Calculated properties

When the In-Ga-Sn compound In5Ga2Sn4 [C2/m, monoclinic] is calculated with r2SCAN, the volume is 25.8 Å³ per atom.

We ran r2SCAN on the scandium cobalt boride ScCo2B2 [I4/mmm, tetragonal] and found that its volume is 10.1 Å³ per atom.

When the Sc-Ni-Pt compound Sc2Ni3Pt3 [Pmmm, orthorhombic] is calculated with r2SCAN, the volume is 14.2 Å³ per atom.

We ran r2SCAN on Sr4Mg3Zn [P4/mmm] and found that its volume is 34.9 Å³ per atom.

We ran r2SCAN on Sr2Cu5Al5 [Pmmm] and found that its volume is 17.5 Å³ per atom.

When MnPd12Zn3 [P4/mmm] is calculated with r2SCAN, the volume is 14.6 Å³ per atom.

When the hafnium zinc antimonide Hf5ZnSb3 [P63/mcm, hexagonal] is calculated with r2SCAN, the volume is 20.2 Å³ per atom.

When the Pd-Pt-Cu compound Pd3PtCu4 [P4/mmm, tetragonal] is calculated with r2SCAN, the volume is 13.3 Å³ per atom.

We ran r2SCAN on CrRh6Ir2 [C2/m] and found that its volume is 13.7 Å³ per atom.

When the barium platinum nitride Ba5PtN [C2/c, monoclinic] is calculated with r2SCAN, the volume is 50.8 Å³ per atom.

We ran r2SCAN+rVV10 on the barium strontium bismuth selenide Ba3SrBi6Se13 [P21/m, monoclinic] and found that its volume is 30.2 Å³ per atom.

We ran r2SCAN on Li2RhGe2 [R-3m] and found that its volume is 13.7 Å³ per atom.

When the Mg-Ag-In compound MgAg7In4 [P-1, triclinic] is calculated with r2SCAN, the volume is 20.1 Å³ per atom.

When the sodium holmium palladium oxide NaHoPd6O8 [Pm-3, cubic] is calculated with r2SCAN, the volume is 11.9 Å³ per atom.

We ran r2SCAN on Ca3NiSn4 [Pmmn] and found that its volume is 26.1 Å³ per atom.

When the Ti-Mo-Ga compound TiMo5Ga2 [P-4m2, tetragonal] is calculated with r2SCAN, the volume is 15.2 Å³ per atom.

We ran r2SCAN on La7Rh4Ir [Cm] and found that its volume is 27.9 Å³ per atom.

We ran r2SCAN+U+rVV10 on CsRb2FeCl5 [I4/mcm] and found that its volume is 30.7 Å³ per atom.

When the Co-Ni-Cu compound CoNi2Cu [P4/mmm, tetragonal] is calculated with r2SCAN, the volume is 10.8 Å³ per atom.

When the Mg-Ni-Rh compound Mg4Ni3Rh [R-3m, rhombohedral] is calculated with r2SCAN, the volume is 13.9 Å³ per atom.

When EuCrAmSnO6 [F-43m] is calculated with r2SCAN+U, the volume is 12.4 Å³ per atom.

When La2AgMnSe5 [Cmcm] is calculated with r2SCAN, the volume is 24.3 Å³ per atom.

We ran r2SCAN on the Fe-Pd-Pt compound Fe3PdPt12 [P4/mmm, tetragonal] and found that its volume is 14.8 Å³ per atom.

When the Sr-Al-Bi compound Sr3AlBi3 [Cmce, orthorhombic] is calculated with r2SCAN+rVV10, the volume is 35.8 Å³ per atom.

When Na2AlRh2O6 [C2/m] is calculated with r2SCAN, the volume is 11.1 Å³ per atom.

When K2TlCu2Cl6 [P-1] is calculated with r2SCAN+rVV10, the volume is 27.2 Å³ per atom.

We ran r2SCAN on the Ti-Mn-Pt-Ga compound TiMnPt2Ga2 [P-3m1, trigonal] and found that its volume is 15.1 Å³ per atom.

When EuPtGe3 [I4mm] is calculated with r2SCAN, the volume is 20.1 Å³ per atom. As measured, it has a volume of 20.05 Å³/atom (293 K, diffraction).

We ran r2SCAN+rVV10 on the cesium rubidium potassium iodide CsRbKI3 [P21/m, monoclinic] and found that its volume is 49.8 Å³ per atom.

When SrZnAsH [P3m1, trigonal] is calculated with r2SCAN, the volume is 18.6 Å³ per atom.

When the yttrium zinc sulfide Y4ZnS3 [I4/mmm, tetragonal] is calculated with r2SCAN, the volume is 22.1 Å³ per atom.

We ran r2SCAN on the strontium aluminum silicide Sr2Al3Si4 [Cmce, orthorhombic] and found that its volume is 20.2 Å³ per atom.